{"compound": "ZrPdPtSi2", "space_group": "I-4m2", "method": "GGA-PBEsol", "volume per atom [Å^3/atom]": 15.7}
{"compound": "HfInN2", "space_group": "P4/nmm", "system": "(4,4) superlattice", "method": "GGA-PBEsol", "volume per atom [Å^3/atom]": 12.1}
{"compound": "GaAlSeS", "space_group": "P3m1", "method": "HSE06+D3", "volume per atom [Å^3/atom]": 23.6}
{"compound": "bcc gold", "measured": "Au (Fm-3m): volume = 16.96 Å³/atom (diffraction)", "method": "LDA", "volume per atom [Å^3/atom]": 16.6}
{"compound": "BaSrFe2Co2P4", "space_group": "C222", "system": "2 + 2 superlattice", "method": "r²SCAN", "volume per atom [Å^3/atom]": 17.0}
{"compound": "GdRuPd", "space_group": "Imma", "method": "PET-OMat-S (machine-learned potential)", "volume per atom [Å^3/atom]": 18.6}
{"compound": "MnCoFe2Al8", "space_group": "P4/mmm", "system": "(2,2) superlattice", "method": "HSE06", "remark": "doubtful", "volume per atom [Å^3/atom]": 12.7}
{"compound": "Fe2Co2Al3Si", "space_group": "P4mm", "system": "2 + 2 superlattice", "method": "MACE-MPA-0 (machine-learned potential)", "volume per atom [Å^3/atom]": 11.2}
{"compound": "K2Au4AsP", "space_group": "C2", "system": "(3,3) superlattice", "method": "GGA-PBEsol", "volume per atom [Å^3/atom]": 30.6}
{"compound": "ZnGaPO", "space_group": "Pmc2_1", "method": "MACE-MPA-0 (machine-learned potential)", "volume per atom [Å^3/atom]": 16.1}
{"compound": "Mg2TiGeO6", "space_group": "C2/m", "system": "(1,1) superlattice", "method": "rigid-ion Morse (force field)", "volume per atom [Å^3/atom]": 9.7}
{"compound": "Ag4Au2InSn", "space_group": "P3m1", "system": "(2,2) superlattice", "method": "r²SCAN", "volume per atom [Å^3/atom]": 19.2}
{"compound": "Zr2Ti2Ag", "space_group": "Cmmm", "system": "(1,1) superlattice", "method": "HSEsol", "volume per atom [Å^3/atom]": 19.1}
{"compound": "Cu3In", "space_group": "I4/mmm", "method": "vdW-DF3-opt1", "volume per atom [Å^3/atom]": 13.7}
{"compound": "ZrNbC", "space_group": "P-3m1", "system": "4 + 4 superlattice", "method": "GGA-PBEsol", "volume per atom [Å^3/atom]": 15.2}
{"compound": "Sr3Ca3Zn2", "space_group": "Pmmm", "system": "(1,1) superlattice", "method": "r²SCAN", "volume per atom [Å^3/atom]": 37.5}